Computed values

PET-OMat-S (machine-learned potential) gives tetragonal NiCo$_2$Al$_3$ [P4/mmm] (remark: without LO-TO splitting) a highest Γ-point phonon frequency of 365 1/cm.
DFT-r2SCAN gives zinc-blende beryllium sulphide (+1% [001] uniaxial strain) (remark: without LO-TO splitting) a highest Γ-point phonon frequency of 553 1/cm.
HISS gives SrCaAu2Ga2 [P-3m1] (remark: without LO-TO splitting) a highest Γ-point phonon frequency of 210 1/cm.
r2SCAN+D3(BJ) gives 2H-tungsten disulphide (-3% [1$\bar{1}$00] uniaxial strain) (remark: without LO-TO splitting) a highest Γ-point phonon frequency of 449 1/cm. When WS2 (P63/mmc) is measured, the highest zone-centre phonon is 438 cm⁻¹ (at 300 K, by infrared reflectance, on a pressed pellet).
SevenNet-0 (machine-learned potential) predicts that cubic CrNi$_5$ [F$\bar{4}$3m] (remark: not the ground state; without LO-TO splitting) has a highest Γ-point phonon frequency of 478 1/cm.
PET-OMAD-S+D3(BJ) (machine-learned potential) gives monoclinic CaCdAg$_4$S$_4$ [C2/m] (remark: without LO-TO splitting) a highest Γ-point phonon frequency of 282 1/cm.
DFT-PBEsol predicts that tetragonal ZrCu$_2$Ga$_2$ [I4/mmm] (remark: without LO-TO splitting) has a highest Γ-point phonon frequency of 296 1/cm.
DFT-r2SCAN gives hexagonal Sc$_2$SbBi [P6$_3$/mmc] (+1.5% (0001) biaxial strain, out-of-plane dimension fixed) (remark: without LO-TO splitting) a highest Γ-point phonon frequency of 245 1/cm.
DFT-HSE06 gives cubic TiAg$_2$Al [Fm$\bar{3}$m] (remark: without LO-TO splitting) a highest Γ-point phonon frequency of 231 1/cm.
DFT-PBEsol predicts that Ga5AlP2Sb4 [P3m1] (remark: without LO-TO splitting) has a highest Γ-point phonon frequency of 346 1/cm.
N12 predicts that tetragonal Hf$_2$CuGe [P4/mmm] (remark: without LO-TO splitting) has a highest Γ-point phonon frequency of 210 1/cm.
DFT-r2SCAN gives cubic Ba$_6$HfO$_8$ [Fm$\bar{3}$m] (remark: without LO-TO splitting) a highest Γ-point phonon frequency of 555 1/cm.